DFT results

CdSbP (P41212), temperature: 300
functional: r2SCAN
largest principal value of the r2SCAN BTE lattice thermal conductivity tensor at 300 K: 3.85 W/m-K
isotopically pure average lattice thermal conductivity at 300 K (r2SCAN, BTE): 3.85 W/m-K
four-phonon contribution to the total scattering rate of heat-carrying phonons at 300 K (BTE, r2SCAN): 8.5 %
mean free path above which phonons carry half of the heat at 300 K (Boltzmann transport, r²SCAN): 228.3 nm
κ_lat along the a axis at 300 K from the phonon Boltzmann equation in r2SCAN: 3.85 W/m-K
BTE-calculated b-direction phonon thermal conductivity κph at 300 K in r2SCAN: 3.85 W/m-K

ZrSn3O8 (P2)
functional: r2SCAN
largest principal value of the r2SCAN BTE lattice thermal conductivity tensor at 300 K: 17.42 W/m-K

CaIr4Sn2Sb10 (P1), temperature: 300
functional: r2SCAN+rVV10
largest principal value of the r2SCAN BTE lattice thermal conductivity tensor at 300 K: 1.45 W/m-K
isotopically pure average lattice thermal conductivity at 300 K (r2SCAN, BTE): 1.30 W/m-K
four-phonon contribution to the total scattering rate of heat-carrying phonons at 300 K (BTE, r2SCAN): 30.0 %
mean free path above which phonons carry half of the heat at 300 K (Boltzmann transport, r²SCAN): 22.6 nm
κ_lat along the a axis at 300 K from the phonon Boltzmann equation in r2SCAN: 1.32 W/m-K
BTE-calculated b-direction phonon thermal conductivity κph at 300 K in r2SCAN: 1.23 W/m-K

TiSn2O6 (P42/mnm), temperature: 300
functional: r2SCAN
largest principal value of the r2SCAN BTE lattice thermal conductivity tensor at 300 K: 20.91 W/m-K
isotopically pure average lattice thermal conductivity at 300 K (r2SCAN, BTE): 19.21 W/m-K
four-phonon contribution to the total scattering rate of heat-carrying phonons at 300 K (BTE, r2SCAN): 3.8 %
mean free path above which phonons carry half of the heat at 300 K (Boltzmann transport, r²SCAN): 62.8 nm
κ_lat along the a axis at 300 K from the phonon Boltzmann equation in r2SCAN: 17.59 W/m-K
BTE-calculated b-direction phonon thermal conductivity κph at 300 K in r2SCAN: 17.59 W/m-K

Rb2WO2F4 (P21/m)
functional: r2SCAN
largest principal value of the r2SCAN BTE lattice thermal conductivity tensor at 300 K: 0.74 W/m-K

RbSn3Sb3 (Cmc21)
functional: r2SCAN
largest principal value of the r2SCAN BTE lattice thermal conductivity tensor at 300 K: 1.25 W/m-K

ZnIn2SnP4 (I-42m)
functional: r2SCAN
largest principal value of the r2SCAN BTE lattice thermal conductivity tensor at 300 K: 38.65 W/m-K

Ba2Pr3As4Br (R-3m), temperature: 300
functional: r2SCAN+rVV10
remark: without scattering by electrons
largest principal value of the r2SCAN BTE lattice thermal conductivity tensor at 300 K: 4.51 W/m-K
isotopically pure average lattice thermal conductivity at 300 K (r2SCAN, BTE): 3.79 W/m-K
κ_lat along the a axis at 300 K from the phonon Boltzmann equation in r2SCAN: 4.51 W/m-K
BTE-calculated b-direction phonon thermal conductivity κph at 300 K in r2SCAN: 4.51 W/m-K
κL along c at 300 K (r2SCAN-BTE): 2.27 W/m-K

SrWO4 (I41/amd), temperature: 300
functional: r2SCAN
largest principal value of the r2SCAN BTE lattice thermal conductivity tensor at 300 K: 3.57 W/m-K
isotopically pure average lattice thermal conductivity at 300 K (r2SCAN, BTE): 3.18 W/m-K
four-phonon contribution to the total scattering rate of heat-carrying phonons at 300 K (BTE, r2SCAN): 13.7 %
mean free path above which phonons carry half of the heat at 300 K (Boltzmann transport, r²SCAN): 21.1 nm
κ_lat along the a axis at 300 K from the phonon Boltzmann equation in r2SCAN: 2.97 W/m-K
BTE-calculated b-direction phonon thermal conductivity κph at 300 K in r2SCAN: 2.97 W/m-K
experiment: SrWO4 (I41/a): thermal conductivity = 3.133 W/(m K) (in the basal plane, 303.15 K, laser flash diffusivity with DSC specific heat)

RbGaSb4 (Pnma), temperature: 300
functional: r2SCAN+rVV10
largest principal value of the r2SCAN BTE lattice thermal conductivity tensor at 300 K: 3.52 W/m-K
isotopically pure average lattice thermal conductivity at 300 K (r2SCAN, BTE): 1.71 W/m-K
four-phonon contribution to the total scattering rate of heat-carrying phonons at 300 K (BTE, r2SCAN): 13.7 %
mean free path above which phonons carry half of the heat at 300 K (Boltzmann transport, r²SCAN): 19.2 nm
κ_lat along the a axis at 300 K from the phonon Boltzmann equation in r2SCAN: 0.80 W/m-K
BTE-calculated b-direction phonon thermal conductivity κph at 300 K in r2SCAN: 3.52 W/m-K

CdTe (P6422)
functional: r2SCAN+rVV10
largest principal value of the r2SCAN BTE lattice thermal conductivity tensor at 300 K: 1.38 W/m-K

Ba6V4SeS15 (Cc)
functional: r2SCAN
largest principal value of the r2SCAN BTE lattice thermal conductivity tensor at 300 K: 0.33 W/m-K

Mg2Pt3O8 (P63mc), temperature: 300
functional: r2SCAN
largest principal value of the r2SCAN BTE lattice thermal conductivity tensor at 300 K: 23.60 W/m-K
isotopically pure average lattice thermal conductivity at 300 K (r2SCAN, BTE): 18.60 W/m-K
four-phonon contribution to the total scattering rate of heat-carrying phonons at 300 K (BTE, r2SCAN): 3.2 %
mean free path above which phonons carry half of the heat at 300 K (Boltzmann transport, r²SCAN): 97.8 nm
κ_lat along the a axis at 300 K from the phonon Boltzmann equation in r2SCAN: 23.60 W/m-K
BTE-calculated b-direction phonon thermal conductivity κph at 300 K in r2SCAN: 23.60 W/m-K

Be9Sb2SiTe8 (Pmm2)
functional: r2SCAN+rVV10
largest principal value of the r2SCAN BTE lattice thermal conductivity tensor at 300 K: 43.71 W/m-K
ΔκL/κL from natural to isotopically pure composition (r2SCAN+vdW, 300 K): 35.9 %

Be8SnTe10 (P2221), temperature: 300
functional: r2SCAN+rVV10
largest principal value of the r2SCAN BTE lattice thermal conductivity tensor at 300 K: 7.03 W/m-K
isotopically pure average lattice thermal conductivity at 300 K (r2SCAN, BTE): 6.29 W/m-K
four-phonon contribution to the total scattering rate of heat-carrying phonons at 300 K (BTE, r2SCAN): 11.0 %
mean free path above which phonons carry half of the heat at 300 K (Boltzmann transport, r²SCAN): 26.3 nm
κ_lat along the a axis at 300 K from the phonon Boltzmann equation in r2SCAN: 1.01 W/m-K
BTE-calculated b-direction phonon thermal conductivity κph at 300 K in r2SCAN: 7.03 W/m-K

AgAuGa2Te4 (I-4), temperature: 300
functional: r2SCAN+rVV10
largest principal value of the r2SCAN BTE lattice thermal conductivity tensor at 300 K: 0.58 W/m-K
isotopically pure average lattice thermal conductivity at 300 K (r2SCAN, BTE): 0.56 W/m-K
four-phonon contribution to the total scattering rate of heat-carrying phonons at 300 K (BTE, r2SCAN): 33.8 %
mean free path above which phonons carry half of the heat at 300 K (Boltzmann transport, r²SCAN): 6.9 nm
κ_lat along the a axis at 300 K from the phonon Boltzmann equation in r2SCAN: 0.58 W/m-K
BTE-calculated b-direction phonon thermal conductivity κph at 300 K in r2SCAN: 0.58 W/m-K